C6H18FeHgN4Sb2Se5 (P-1): calculated and measured properties

Volume. Calculations give 12.38 Å³/atom with r2SCAN+rVV10. Experiment gives 12.63 Å³/atom (296 K, diffraction).